{"formula": "Hf2MoAu", "sg": "P4/mmm", "xc": "vdW-DF3-opt2", "density of states within about 0.2 eV of the Fermi energy [states/eV per atom]": 0.750, "mean Fermi speed [10⁵ m/s]": 4.230}
{"formula": "Cs2SnHgBr6", "sg": "R-3", "case": "+3.6% biaxial strain in the (0001) plane", "xc": "DFT-HSE06", "computed energy gap [eV]": 0.95}
{"formula": "ordered Al0.75In0.25P0.5As0.25Sb0.25", "sg": "P1", "xc": "DFT-PBEsol", "ΔHf [eV per atom]": -0.34}
{"formula": "TiAgZnCd", "sg": "P4mm", "xc": "GAM", "ΔHf [eV per atom]": -0.01}
{"formula": "WMoPt2", "sg": "I4/mmm", "case": "on the lattice of WMoRh2", "xc": "DFT-r2SCAN", "resistivity ρ at 300 K [uOhm cm]": 26.0}
{"formula": "B1 yttrium(III) nitride", "xc": "DFT-PBEsol", "remark": "without LO-TO splitting", "top zone-centre optical mode [cm-1]": 185}
{"formula": "CsBC", "sg": "P-6m2", "xc": "MN15-L", "density of states within about 0.2 eV of the Fermi energy [states/eV per atom]": 0.062}
{"formula": "Ag2CdGeTe2Se2", "sg": "C2", "case": "+1.5% biaxial strain in the (100) plane", "xc": "DFT-r2SCAN", "a-axis lattice constant [angstrom]": 13.57, "lattice parameter b [angstrom]": 6.226, "unit-cell parameter c [angstrom]": 6.198, "volumetric mass density [g/cm³]": 5.744, "mean nearest-neighbour (NN) spacing [angstrom]": 2.555, "smallest first-neighbour distance of silver [angstrom]": 2.631}
{"formula": "W2IrPt", "sg": "I4/mmm", "xc": "DFT-PBEsol", "resistivity ρ at 300 K [uOhm cm]": 14.1}
{"formula": "CaCo2Si2", "sg": "I4/mmm", "case": "-1.2% biaxial strain in the (001) plane", "xc": "BEEF-vdW", "volume [A^3/atom]": 14.8}
{"formula": "RbLiCd3O4", "sg": "Cm", "xc": "mBJ", "computed energy gap [eV]": 2.36}
{"formula": "CsCuC2", "sg": "P42/mmc", "case": "+1.5% uniaxial strain along [110]", "xc": "DFT-PBEsol", "lowest zone-center optical phonon frequency (negative if imaginary) [cm-1]": 28.01, "direction-averaged optical dielectric constant": 3.785, "long-wavelength refractive index n∞ averaged over polarisation directions": 1.946}
{"formula": "ferroelectric lithium metatantalate", "case": "at 10 GPa", "measured": "LiTaO3 (R3c) at ambient pressure: smallest direct gap 4.9 eV (298 K)", "xc": "DFT-HSE06", "computed lowest direct bandgap [eV]": 5.711}
{"formula": "HfMn3CuZn", "sg": "R3m", "xc": "DFT-PBEsol", "lowest zone-center optical phonon frequency (negative if imaginary) [cm-1]": 114.0}
{"formula": "SrTeF6", "sg": "C2/m", "xc": "DFT-HSE06", "lowest zone-center optical phonon frequency (negative if imaginary) [cm-1]": 24.05}
{"formula": "tetragonal AISe", "case": "+1.5% biaxial strain in the (110) plane", "measured": "unstrained AgInSe2 (I-42d): band gap 1.18 eV", "xc": "DFT-HSE06", "computed lowest direct bandgap [eV]": 0.950, "strain energy Es [meV atom⁻¹]": 2.944, "avg. in-plane stress (+ = tension) [GPa]": 1.107}
{"formula": "CaSb2TiO6", "sg": "R3", "xc": "DFT-PBEsol", "incompressibility [GPa]": 49}
{"formula": "Al3NP2", "sg": "P63mc", "xc": "PET-MAD-S 1.6 (machine-learned potential)", "volume [A^3/atom]": 16.9}
{"formula": "Co3NiCu8", "sg": "P-3m1", "xc": "DFT-PBEsol", "volume [A^3/atom]": 11.0}
{"formula": "ordered Cd0.8Hg0.2S", "sg": "R3m", "xc": "PET-OMat-S (machine-learned potential)", "stiffness matrix element C44 [GPa]": 15.39, "ν (Hill average)": 0.347, "vL (polycrystal) [km s⁻¹]": 3.865, "transverse wave speed cT in a polycrystalline solid [km s⁻¹]": 1.869, "θD^el [K]": 210.2}
{"formula": "HfIn3N4", "sg": "Pm-3m", "case": "-0.8% biaxial strain in the (110) plane", "xc": "SCAN+rVV10", "volume [A^3/atom]": 12.5}
{"formula": "TiRhAl2", "sg": "I4/mmm", "case": "at 4.5 GPa", "xc": "DFT-r2SCAN", "density of states within about 0.2 eV of the Fermi energy [states/eV per atom]": 0.720, "mean Fermi speed [10⁵ m/s]": 2.569, "DOS spin polarization near EF [%]": 80.78, "highest spin moment of any atom [Bohr magnetons]": 1.021}
{"formula": "infinite-layer SrCuO2", "sg": "P4/mmm", "case": "+2.25% shear strain between [110] and [001]", "measured": "unstrained SrCuO2 (Cmcm): highest zone-centre phonon 580 cm⁻¹ (single crystal, polarized far-infrared reflectivity fit)", "xc": "DFT-r2SCAN", "remark": "without LO-TO splitting", "top zone-centre optical mode [cm-1]": 515}
{"formula": "KSmSe2", "sg": "R-3m", "xc": "DFT-r2SCAN", "magnetization M [Bohr magnetons per atom]": 1.25}